Calculated properties

[r2SCAN+D3] La3CeO4Cl4 [#99]: largest local moment = 0.93 μ_B, μ_0M_s = 0.00 T, energy of the lowest non-ferromagnetic order relative to the ferromagnetic state = -2 meV per magnetic atom
[r2SCAN] Er2NiSb2 [#160] (remark: the crystal is unstable): energy release (−ΔE) on reactive uptake of O2 = 10.02 eV per molecule
[r2SCAN] CuNI [#12]: mass density = 3.92 g/cm³, cohesive energy (E_coh) = 3.43 eV atom⁻¹
[r2SCAN+rVV10] Cs2CeCl6 (cesium hexachlorocerate(IV)) [#164]: total magnetic moment per atom = 0.00 μB per atom
[r2SCAN+rVV10] Ba2MnS3 [Pnma]: average volume per atom = 26.9 Å^3/atom; vs observed: volume = 27.35 Å³/atom (25 K, diffraction)
[r2SCAN] BeGeV2O8 [#81]: heat of formation = -2.35 eV atom⁻¹
[LDA] TiNiSi [#189], compare: structure: volume V calculated within the local density approximation (LDA) = 12.44 Å^3/atom, LDA formation energy = -0.883 eV atom⁻¹, largest atomic magnetic moment in the local density approximation = 0.00 μ_B; vs observed: TiNiSi (Pnma): volume = 13.19 Å³/atom (diffraction)
[HSE06] KCu2I3 [Cmc21]: computed minimum direct energy gap = 2.97 eV
[r2SCAN] Gd2MgCu2 [#127]: computed VBM–CBM gap = 0.00 eV
[r2SCAN] K2NiF4-type calcium orthogermanate [#139]: average volume per atom = 11.6 Å^3/atom; vs observed: Ca2GeO4 (Pnma): volume = 14.46 Å³/atom (295 K, diffraction)
[r2SCAN] Au3In2Sn4 [#119]: heat of formation = -0.14 eV atom⁻¹
[r2SCAN] Hf4ZrTi [#187] (remark: the magnetic order is undecided): largest local moment = 0.42 μ_B, μ_0M_s = 0.02 T, magnitude of the spin polarisation of the Fermi-level density of states = 0.0 %, energy of the lowest non-ferromagnetic order relative to the ferromagnetic state = 1 meV per magnetic atom
[RPBE against the same mixture] Li2Cr2Si2O11 [#1], compare: mixture: ΔE_RPBE vs. competing-phase mixture = 13 meV per atom
[r2SCAN+D4] AlSbO3 [R-3]: Sb s-orbital contribution to the top of the valence band = 24 %
[r2SCAN+U] Li4CoPtO6 [C2]: computed minimum direct energy gap = 1.29 eV
[r2SCAN+rVV10] Ca2PbO4 (calcium plumbate) [#55]: computed minimum direct energy gap = 2.20 eV